Computed values

Crystal  Space group  System  Functional  Remark  Result  observed
Li₂PdGe(110) surface  F4̄3m, cubic  -  r2SCAN+rVV10  -  specific surface energy 1.08 J/m2  -
Mg₂NiO₃  C2/m, monoclinic  -  r2SCAN+U  -  volume per atom 9.2 Å³ per atom  -
IrSb  P63/mmc  -  r2SCAN+rVV10  -  modulus of rigidity 70 GPa; Young modulus 186 GPa  -
Sr3La4O9  Cc  -  HSE06 with spin-orbit coupling where it matters, at 300 K  -  conduction-band DOS effective mass from HSE06 2.03 m₀  -
Ba4O3(OH)2  P-3m1  -  HSE  -  calculated VBM–CBM gap 3.86 eV  -
Cd8Ge7SiP16  I-4  no spin  r2SCANh  -  D_calc 4.52 g/cm3  -
monazite-type YPO₄  -  -  r²SCAN  -  magnetic moment 0.00 μB/atom  -
Sr₃Sc₄O₉  R3, rhombohedral  -  GGA-PBEsol  -  D_calc 4.52 g/cm3; decomposition energy (negative if stable) 35 meV/atom  -
PbMg₈Hg₈Cd₁₅Se₃₂  P4̄, tetragonal  -  HSEsol  -  calculated energy gap including spin-orbit interaction 0.99 eV; D_calc 5.80 g/cm3; decomposition energy (negative if stable) 26 meV/atom  -
zincblende MgTe  -  -  r2SCAN+rVV10  -  D_calc 3.78 g/cm3; cohesive energy per atom 3.19 eV atom⁻¹  MgTe (phase not stated): cohesive energy = 132 kcal/mol (four-coordinate structure); MgTe (wurtzite, P63mc): density = 3.85 g/cm³
Ag8In8AsTe15  C2  -  HSEsol  -  volume per atom 32.3 Å³ per atom  -
Hg₂GeTe₄  I4̄2m, tetragonal  -  r2SCAN+rVV10  -  volume per atom 34.0 Å³ per atom  -
HfNbSn  I4/mmm, tetragonal  -  r²SCAN  -  elongation of the equilibrium crystal shape 1; degree of flatness of the equilibrium particle shape 1.34; largest {hkl} Wulff area fraction 48.1 %; average surface energy of the equilibrium crystal shape 1.54 J/m2; E_f of a 5 nm nanoparticle -0.080 eV atom⁻¹; sphericity (Wulff construction) 0.89  -
CePdAs(202̄3) surface  P6₃/mmc, hexagonal  -  r²SCAN  -  specific surface energy 1.18 J/m2  -
Ga32SiBi16P15  P-4  no spin  r2SCAN+rVV10  -  ΔE_f -0.18 eV atom⁻¹  -
PbMg7Cd8Te8Se8  P1  -  HSEsol  -  volume per atom 30.5 Å³ per atom  -
YCoGa₅  P4/mmm, tetragonal  -  r²SCAN  -  incompressibility 96 GPa  -
Nb6Cu7  R-3m  (10-14) surface  r²SCAN  -  specific surface energy 2.31 J/m2  -
Ba4Hf3O10  I4/mmm  -  the study of doping limits (r2SCAN, against HSE06's band edges)  -  n-type doping limit below the conduction band minimum 0.04 eV; E_pin(p-type) − E_VBM 0.81 eV  -
Ti5Te  C2/m  (001) surface  GGA-PBEsol  -  electron work function 3.80 eV  -
Mg₂Rh₄GaGe  P4/mmm, tetragonal  -  r²SCAN  -  magnetic moment 0.00 μB/atom  -
LuCuSn  P63mc  -  r²SCAN  -  magnetic moment 0.00 μB/atom  -
TiVO₄(101) surface  C222₁, orthorhombic  -  r2SCAN+U+rVV10  -  specific surface energy 0.88 J/m2  -
Ho₂InSe  Cmcm, orthorhombic  -  r²SCAN  -  volume per atom 25.3 Å³ per atom  -
MnGaGe  P4/nmm, tetragonal  -  r²SCAN  -  magnetic moment 0.00 μB/atom  net moment = 0.553 μB/atom (at 4.2 K, from the saturation magnetisation)
BiCo₂O₆  P3̄1m, trigonal  -  r²SCAN  -  D_calc 7.43 g/cm3; decomposition energy (negative if stable) 15 meV/atom; cohesive energy per atom 4.30 eV atom⁻¹; D(E_F) 0.56 per eV per atom  -
luzonite-type InGa₃As₄  -  Ga interstitial  a hydrogen-like model (on r2SCAN+rVV10's band mass)  a hydrogen-like estimate  E_C − E_D (DD-RSH-CAM) 0.00 eV  -
Hf₂₄VGe₁₅  Imm2, orthorhombic  -  GGA-PBEsol  -  magnetic moment 0.00 μB/atom  -
Cd₅OS₄  I4̄m2, tetragonal  neutral Cd monovacancy, Cd-rich chemical potentials  r2SCAN+rVV10  -  E_form 3.92 eV  -
LaPd  Cmcm, orthorhombic  neutral Pd monovacancy, Pd-rich chemical potentials  r²SCAN  -  E_form 1.96 eV  -
SrRh2Al3  P6/mmm  -  r²SCAN  -  incompressibility 108 GPa  -
SiTeS  I212121  -  r2SCAN+rVV10  -  magnetic moment 0.00 μB/atom  -